Computed values

crystal	space group	case	functional	remark	result	observed
defect chalcopyrite CdGa₂S₄	I-4, tetragonal	-	an optimally tuned hybrid with spin-orbit coupling	-	computed band gap 3.85 eV	band gap = 3.4 eV (indirect, optical absorption)
MgFe2O4	R3m	-	r2SCAN+U	-	density 4.45 g/cm³; energy above competing phases 26 meV/atom	MgFe2O4 (magnesioferrite, Fd-3m): density = 4.48 g/cm³
F₇NaW	R3, rhombohedral	-	r2SCAN	-	energy of formation -2.94 eV/atom	-
HfOS	P213	-	r2SCAN	-	shear modulus 65 GPa; Young's modulus 170 GPa	-
F₄Li₂Mn	I4/mmm, tetragonal	-	PBE	-	largest atomic moment 4.08 μB; magnetisation 0.00 T; lead of parallel spins over the best other order -59 meV per magnetic atom	-
FHSr	P4/nmm, tetragonal	-	r2SCAN	-	bulk modulus 48 GPa	-
B₆Ni₁₂Y	R-3m, rhombohedral	-	r2SCAN	-	net moment 0.00 μB/atom	-
O₆PaRa₂Y	I4/m, tetragonal	temperature: 1600	PET-MAD	-	mean linear thermal expansion from 300 K to 1600 K in dynamics under a universal potential 9.5 10⁻⁶/K; largest less least expansion among the cell's axes, from 300 K to 1600 K, in dynamics under a universal potential 0.3 10⁻⁶/K	-
Cs₂Nb₃Rh₃Te₁₂	P1, triclinic	element: Cs	a learned potential, harmonic, on a structure that the potential relaxed and DFT didn't	-	lowest optical phonon at Γ (negative if imaginary) by a learned potential 27 cm⁻¹; highest phonon at Γ without the LO shift by a learned potential 268 cm⁻¹; lowest phonon among the waves that double the cell (negative if imaginary) by a learned potential 10 cm⁻¹; most imaginary phonon (negative, or 0 if there is none) by a learned potential 0 cm⁻¹; top of the phonon spectrum by a learned potential 268 cm⁻¹; mean phonon frequency by a learned potential 134 cm⁻¹	-
IPtSb	F-43m, cubic	-	r2SCAN+rVV10	-	density 7.94 g/cm³; energy above competing phases 35 meV/atom; cohesive energy 3.80 eV/atom	-
AgF₈W	P2₁/m, monoclinic	-	r2SCAN+U	-	density 5.32 g/cm³	-
WTeSe	Pm	-	r2SCAN+rVV10	-	net moment 0.00 μB/atom	-
Ni2SnS4	Cmmm	-	r2SCAN	-	density 4.92 g/cm³; energy above competing phases 50 meV/atom; cohesive energy 3.92 eV/atom	-
LiMg₂Tl	Fm-3m, cubic	-	PBE	-	computed band gap 0.00 eV	-
Se₄SnTl₂Zn	I-42m, tetragonal	-	HSE06 with spin-orbit coupling	-	computed band gap 0.71 eV	-
SnP2Se3S3	R3	-	rev-vdW-DF2	-	density 3.88 g/cm³; energy above competing phases 21 meV/atom	-
CrSi₃Zr₄	I4/mcm, tetragonal	-	r2SCAN	-	volume 17.7 Å³/atom	-
Mn₃NiSi	Cm, monoclinic	-	r2SCAN	-	largest atomic moment 3.47 μB; magnetisation 0.62 T; size of the spin polarisation at Fermi level 48 %; lead of parallel spins over the best other order -130 meV per magnetic atom	-
PtSiZr₄	P4/nbm, tetragonal	-	r2SCAN	-	density 8.15 g/cm³; energy above competing phases 73 meV/atom; cohesive energy 6.27 eV/atom; states at Fermi level 1.10 per eV per atom	-
P₂S₆Sn₂	R-3, rhombohedral	-	rev-vdW-DF2	-	net moment 0.00 μB/atom	-
AsHgNa	P6₃/mmc, hexagonal	-	PBE	-	energy of formation -0.25 eV/atom	-
I₆MnTh	R3, rhombohedral	-	r2SCAN+U+rVV10	-	volume 41.2 Å³/atom	-
ClRhS	P-3m1, trigonal	-	r2SCAN+rVV10	-	density 5.06 g/cm³; energy above competing phases -21 meV/atom; cohesive energy 4.20 eV/atom	-
HgIn2SiTe4	I-42m	-	r2SCAN+rVV10	-	computed band gap 0.00 eV	-
Cl₆Cs₂SbTl	Fm-3m, cubic	-	HSE06	-	computed band gap 2.06 eV	-
graphitic BC₃	P6/mmm, hexagonal	-	r2SCAN+rVV10	-	energy of formation 0.20 eV/atom	-
CaMnFe2O6	Amm2	-	r2SCAN+U	the magnetic order is undecided	net moment 0.00 μB/atom	-
Ba4Fe4O9	Fmmm	-	r2SCAN	-	volume 15.3 Å³/atom	-
K₂P₂Pd	Cmcm, orthorhombic	-	HSE06	-	volume 26.8 Å³/atom	volume = 26.05 Å³/atom (diffraction)
Ag₃Ba₂In₃Pd₄	Pmm2, orthorhombic	-	r2SCAN	-	volume 22.6 Å³/atom	-
MoO3	Ama2	-	r2SCAN+rVV10	-	strongest Raman line above 50 cm⁻¹ 758 cm⁻¹; scattering efficiency of the strongest Raman line above 50 cm⁻¹ 1031.3 10⁻⁹ per cm and steradian; scattering efficiency of all the Raman lines above 50 cm⁻¹, longitudinal ones aside 6248.8 10⁻⁹ per cm and steradian; share of the strongest Raman line in the spectrum's area 17 %; highest vibration at Γ, without the longitudinal shift 1049 cm⁻¹	MoO3 (alpha, orthorhombic layered, Pnma): highest zone-centre phonon = 992 cm⁻¹ (300 K, micro-Raman)
AlC₃Nb₂Ti₂	P6₃/mmc, hexagonal	-	r2SCAN	-	net moment 0.00 μB/atom	-